DFT results

Ag2Al8PtRu (C2, no. 5), using the RuPtCu2Al8 cell parameters; revPBE; N(E) within ~0.4 eV of EF: 0.434 states/eV per atom
Al4MoTi (Amm2, no. 38), -2% isotropic strain within the (010) plane; RPBE; N(E) within ~0.2 eV of EF: 0.663 states/eV per atom
AsCaNaO4 (Pnma, no. 62), using the NaMnAsO4 cell parameters; PBEsol+U; computed band gap Eg: 3.8 eV
ZrSn2S6, sheet; r2SCAN+rVV10; electron affinity (EA): 5.6 eV
SeTeZr, atomically thin sheet; PBE; vacuum work function: 4.9 eV
ordered ZrW0.5Mo0.5N2 (Cm, no. 8); PET-OMAD-S (machine-learned potential); mean atomic volume: 11 Å^3/atom
ordered Ba0.5Sr0.5TiO3 (P4/mmm, no. 123), at 12 gigapascals; PET-MAD-S 1.6 (machine-learned potential); mean atomic volume: 12 Å^3/atom
K5AgS3 (P-62m), +1.5% biaxial strain in the (0001) plane; PET-OMat-S (machine-learned potential); ΔE vs. the undeformed cell: 2.466 meV per atom; avg. in-plane stress (+ = tension): 0.751 GPa
Zr3TiS8 (Amm2); PBE; computed smallest valence-to-conduction band gap at the same k-point: 0.535 eV
AsCs2SeY (P-6m2, no. 187), -1% isotropic strain within the (0001) plane; LDA; unit-cell parameter a: 4.628 angstrom; unit-cell parameter c: 10.48 angstrom; mass density: 4.346 g cm⁻³; mean nearest-neighbour distance: 3.054 angstrom; smallest first-neighbour distance of arsenic: 2.672 angstrom; maximum first-shell bond length around arsenic: 2.672 angstrom
Ta2NbCN2 (Pm); MACE-MPA-0 (machine-learned potential); lowest zone-center optical phonon frequency (negative if imaginary): 81.55 cm^-1
HfPb (Pm-3m, no. 221); r2SCAN+rVV10; mean atomic volume: 23 Å^3/atom
C3Ta2W (C2/m, no. 12), at 5 gigapascals; PET-MAD-S 1.6 (machine-learned potential); mean atomic volume: 11 Å^3/atom
AlAs2Sc (P4/mmm, no. 123); PBEsol; bulk modulus: 87 GPa
SSeSn (P2/m, no. 10), uniaxial strain ∥ [001]: +3%, transverse dimensions constant; r2SCAN+D3(BJ)-ATM; ΔE vs. the undeformed cell: 7.934 meV per atom; uniaxial stress σ (positive in tension): 3.290 GPa
ZrTiS4 (P-3m1), -2.4% biaxial strain in the (0001) plane; MACE-MPA-0+D3(BJ) (machine-learned potential); ΔE vs. the undeformed cell: 13.70 meV per atom; avg. in-plane stress (+ = tension): -4.637 GPa
Al6Pt6W (Cm, no. 8), -1% isotropic strain within the (001) plane; AM05; N(E) within ~0.4 eV of EF: 0.409 states/eV per atom
Al3Cu2Pt (Fmm2, no. 42); LDA; computed band gap Eg: 0.0 eV
zirconium oxide (I4/m, no. 87); WC; mean atomic volume: 14 Å^3/atom [lab value: ZrO2 (P21/c): volume 11.73 Å³/atom (298 K, diffraction)]
Hf3N8Si3 (R3, no. 146), +3.38% shear, axes [0001] and [1-100]; PET-OMAD-S (machine-learned potential); ΔE vs. the undeformed cell: 3.089 meV per atom; shear stress: 2.433 GPa
NiPd (R-3m, no. 166); PW91; magnetization M: 0.5 μB per atom
CMoNZr (P3m1, no. 156), +1.5% shear, axes [0001] and [11-20]; PBEsol; N(E) within ~0.2 eV of EF: 0.686 states/eV per atom; average electron speed at the Fermi level: 3.266 10⁵ m/s; ΔE vs. the undeformed cell: 1.370 meV per atom; shear stress: 2.541 GPa
InAl2P3 (R3); PBE; mass density: 3.213 g cm⁻³; mean nearest-neighbour distance: 2.409 angstrom; unit-cell parameter a: 6.903 angstrom; unit-cell parameter c: 19.66 angstrom; mean bond length between the Al site and its 4 nearest neighbours: 2.403 angstrom
Al3LuO6 (R3, no. 146); r2SCAN; ΔHf: -3.4 eV/atom